Q: What does LDA give for wurtzite InN (space group P63mc)?
A: The atomic volume is 15.4 Å3/atom.
Experiment gives it a volume of 15.39 Å³/atom (diffraction).

Task: estimate the LDA result for Pb8C7Ge (space group P3m1) (at 2 GPa).
Answer: near-Fermi-level density of states (DOS, window half-width ≈ 0.4 eV) 0.201 states/eV per atom

Task: estimate the r²SCAN result for BaLaFe₂O₆ (space group Fm3̄m) (remark: doubtful).
Answer: atomic volume 12.0 Å3/atom

Task: estimate the r²SCAN result for MgCdGeSiO₆ (space group R3) ((0001)-plane biaxial strain: -3%).
Answer: atomic volume 9.7 Å3/atom

Task: estimate the r²SCAN result for PbRuPAs (space group P3m1).
Answer: near-Fermi-level density of states (DOS, window half-width ≈ 0.2 eV) 0.562 states/eV per atom and Fermi-surface average of vF 5.095 10⁵ m/s

Q: What does MACE-MPA-0 (machine-learned potential) give for AuCuSi₄Sn₄ (space group C2)?
A: The lowest zone-center optical phonon frequency (negative if imaginary) is 17.31 cm-1.

Q: What does PBE give for a two-dimensional structure of Ga₃As₃H₂ (remark: doubtful)?
A: The conduction band minimum below the vacuum level is 2.87 eV.

Q: What does PET-OMAD-S (machine-learned potential) give for YCd₄SbO₄ (space group P4/mmm) (P = 5 GPa) (remark: without LO-TO splitting)?
A: The ω_max(Γ) is 460 cm-1.

Task: estimate the PBEsol result for Pd₄Se (space group P4̄2₁c) ((001)-plane biaxial strain: -1%).
Answer: near-Fermi-level density of states (DOS, window half-width ≈ 0.2 eV) 0.450 states/eV per atom, strain energy 1.495 meV per atom and ⟨σ∥⟩ (tension positive) -1.415 GPa

Task: estimate the PBEsol result for Mg2GeSiO6 (space group R3) (remark: without LO-TO splitting).
Answer: ω_max(Γ) 729 cm-1

Task: estimate the PBE result for Ta₂W₂CN₃ (space group P3m1).
Answer: atomic volume 10.6 Å3/atom

Task: estimate the PBE result for a two-dimensional structure of TiSSe (-2.4% in-plane biaxial strain).
Answer: near-Fermi-level density of states (DOS, window half-width ≈ 0.2 eV) 0.288 states/eV per atom, strain energy 10.55 meV per atom and mean in-plane 2D stress (positive = tensile) -2.002 N/m

Q: What does PBEsol give for FeGeSi (space group Fmmm) (+3% biaxial strain in the (001) plane, other dimensions held)?
A: The magnetic moment per atom is 0.00 μB per atom.

Task: estimate the PBE+U result for GdRh₂Pt₂ (space group Fddd).
Answer: magnetic moment per atom 1.40 μB per atom

Task: estimate the PBE result for TiTaCSi (space group R3m).
Answer: near-Fermi-level density of states (DOS, window half-width ≈ 0.2 eV) 0.602 states/eV per atom and Fermi-surface average of vF 4.292 10⁵ m/s

Task: estimate the SevenNet-l3i5 (machine-learned potential) result for LiAgCl2 (space group R-3m) (-0.8% uniaxial strain along [1-100]).
Answer: strain energy 0.118 meV per atom and longitudinal stress in uniaxial tension (+) or compression (−) -0.239 GPa